## SrAgAs (strontium silver arsenide) (space group No. 194)
DFT-LDA results
V/N: 23.3 Å³/atom
experiment: volume = 24.55 Å³/atom (diffraction)

## TaNb2CN2 (space group Imm2), under +1.5% of biaxial strain in the (001) plane (on the ordered crystal's own axes)
DFT (PBEsol) results
unit cell dimension a: 3.148 Å
cell length b: 4.445 Å
unit cell dimension c: 9.339 Å

## InGa2Al3As4P2 (space group No. 1)
r2SCAN meta-GGA results
remark: doubtful: it includes the strain energy of another functional's geometry
mixing enthalpy with respect to Cm InGa2Al3P6 and Cm InGa2Al3As6: 3.620 meV atom⁻¹

## TiPtSi2 (space group Pmn21), (100) surface, 6.1 Å film
DFT (PBE) results
density of states within about 0.2 eV of the Fermi energy: 0.622 states/eV per atom

## tetragonal TlInSe2(101) surface, 10.4 Å thick
DFT (PBEsol) results
average nearest-neighbor distance: 2.692 Å
distance between the top and bottom atomic planes of the slab: 8.604 Å
shortest interatomic distance: 2.441 Å

## AlIn3Ga2Te4S4 (space group No. 6)
DFT (PBE) results
density: 4.900 g/cm³
average nearest-neighbor distance: 2.594 Å
unit cell dimension a: 6.941 Å
cell length b: 4.125 Å
unit cell dimension c: 13.63 Å
angle between the a and c axes of the conventional cell: 93.22 °

## WMoSi4 (space group C2/m)
PET-MAD-S 1.6 (machine-learned potential) results
formation energy per atom: -0.39 eV atom⁻¹

## SnSi5Ge6 (space group No. 156), neutral Ge vacancy defect (site 5 of 6), 48-site supercell
r2SCAN meta-GGA results
remark: doubtful: the moment doesn't fit the electron count, so bands are partly filled on this k-mesh
total spin moment m_s of the cell: 1.556 Bohr magnetons
maximum atom-resolved spin moment: 0.202 Bohr magnetons